First-principles data

HSEsol gives CrSiTe3 [No. 148] a largest spin moment on one atom of 3.423 μB. In experiments on it, the ordered moment is 2.8 μB (rhombohedral van der Waals layered, single crystal, for Cr, 2 K, isothermal magnetization).